{"compound": "Pb₂SnTiO₆", "space_group": "I4mm, #107", "method": "SevenNet-0 (machine-learned potential)", "atomic volume [Å^3/atom]": 13}
{"compound": "Mg₂CoAg", "space_group": "P4/mmm, #123", "method": "DFT-PBEsol", "atomic volume [Å^3/atom]": 15}
{"compound": "BaSrTi₂O₆ (BST50)", "space_group": "R3m, #160", "method": "rigid-ion Morse (force field)", "remark": "doubtful", "atomic volume [Å^3/atom]": 12}
{"compound": "Mg₂CdZnO₄", "space_group": "Pm, #6", "system": "-1.6% biaxial strain in the (001) plane", "method": "MACE-MPA-0 (machine-learned potential)", "atomic volume [Å^3/atom]": 13}
{"compound": "MoSb₂", "space_group": "Pnnm, #58", "method": "MACE-MPA-0 (machine-learned potential)", "atomic volume [Å^3/atom]": 24}
{"compound": "HgZnSSe", "space_group": "P3m1, #156", "system": "-1% biaxial strain in the (11-20) plane", "method": "vdW-DF-C09", "atomic volume [Å^3/atom]": 24}
{"compound": "Pb₂CdH₆", "space_group": "I4/mmm, #139", "method": "PET-OMAD-S (machine-learned potential)", "atomic volume [Å^3/atom]": 12}
{"compound": "LaY2LuO6", "space_group": "P3m1", "system": "+4.5% uniaxial strain along [0001]", "method": "DFT-PBE", "atomic volume [Å^3/atom]": 15}
{"compound": "15R-silicon carbide", "method": "GFN1-xTB (tight binding)", "atomic volume [Å^3/atom]": 11, "experimental value": "SiC (P3m1): volume 10.33 Å³/atom (diffraction)"}
{"compound": "TiVN₂", "space_group": "Pmm2, #25", "method": "DFT-PBEsol", "atomic volume [Å^3/atom]": 9}
{"compound": "CdSn₅O₆", "space_group": "Cm, #8", "system": "-0.75% uniaxial strain along [100]", "method": "DFT (LDA)", "atomic volume [Å^3/atom]": 17}
{"compound": "BaYCuCoO₅", "space_group": "P4mm, #99", "system": "+1% uniaxial strain along [100]", "method": "DFT-PBEsol", "atomic volume [Å^3/atom]": 12}
{"compound": "Ca₂ZnN₂", "space_group": "I4/mmm, #139", "system": "+2.4% biaxial strain in the (001) plane", "method": "DFT-PBEsol", "atomic volume [Å^3/atom]": 16, "experimental value": "unstrained Ca2ZnN2 (I4/mmm): volume 16.26 Å³/atom (diffraction)"}
{"compound": "Hf₃SiNb₂N₆", "space_group": "P3̄m1, #164", "method": "DFT-PBEsol", "atomic volume [Å^3/atom]": 11}
{"compound": "LiMgN (lithium magnesium nitride)", "space_group": "Pnma, #62", "system": "-3% biaxial strain in the (100) plane", "method": "DFT-PBEsol", "atomic volume [Å^3/atom]": 10}
{"compound": "PdCoO₂ delafossite", "method": "DFT-PBEsol", "atomic volume [Å^3/atom]": 10}
{"compound": "SiGe", "space_group": "P3m1", "method": "DFT-PBEsol", "atomic volume [Å^3/atom]": 21}
{"compound": "Al2TaNbN4O2", "space_group": "P1", "system": "-0.8% uniaxial strain along [100]", "method": "DFT-PBE", "atomic volume [Å^3/atom]": 16}
{"compound": "Nb₃MoS₈", "space_group": "Cm, #8", "system": "-1.2% biaxial strain in the (100) plane", "method": "PBE+D3(BJ)", "atomic volume [Å^3/atom]": 18}
{"compound": "CdMn₂ZnTe₄", "space_group": "Pm, #6", "method": "MACE-MPA-0 (machine-learned potential)", "atomic volume [Å^3/atom]": 33}
{"compound": "Ta5Al2C3", "space_group": "R-3m", "system": "at 8 GPa", "method": "SevenNet-l3i5 (machine-learned potential)", "atomic volume [Å^3/atom]": 13}
{"compound": "wurtzite cadmium selenide", "system": "+1.2% biaxial strain in the (0001) plane", "method": "PET-OMAD-S (machine-learned potential)", "atomic volume [Å^3/atom]": 29, "experimental value": "unstrained CdSe (P63mc): volume 28.05 Å³/atom (diffraction)"}
{"compound": "KInBrI", "space_group": "R3m", "system": "at 1.5 GPa", "method": "DFT-PBEsol", "atomic volume [Å^3/atom]": 36}
{"compound": "Li₂MnCr₃O₈", "space_group": "P6₃mc, #186", "method": "DFT-PBE", "atomic volume [Å^3/atom]": 10}
{"compound": "HfCoGa", "space_group": "P-62m", "system": "-1.5% biaxial strain in the (10-10) plane", "method": "optB88-vdW", "atomic volume [Å^3/atom]": 15}
{"compound": "InGa₃Se₃S", "space_group": "P3m1, #156", "system": "-0.8% biaxial strain in the (0001) plane", "method": "PBE+D3(BJ)", "atomic volume [Å^3/atom]": 25}
{"compound": "Hf₃NbO₈", "space_group": "P4̄m2, #115", "method": "SevenNet-0 (machine-learned potential)", "atomic volume [Å^3/atom]": 11}
{"compound": "SrBaZr₂O₆", "space_group": "P4/mmm, #123", "system": "-0.75% uniaxial strain along [100]", "method": "DFT-PBEsol", "atomic volume [Å^3/atom]": 14}
{"compound": "HfTi₄N₅", "space_group": "R3̄m, #166", "method": "DFT-r2SCAN", "atomic volume [Å^3/atom]": 10}
{"compound": "ZrAg₅", "space_group": "F4̄3m, #216", "method": "DFT-PBE", "atomic volume [Å^3/atom]": 19}
{"compound": "PbSiCSn", "space_group": "P3m1, #156", "method": "DFT-r2SCAN", "atomic volume [Å^3/atom]": 22}
{"compound": "TaNbSb2O10", "space_group": "Pm", "system": "-1.5% biaxial strain in the (100) plane", "method": "DFT-PBEsol", "atomic volume [Å^3/atom]": 13}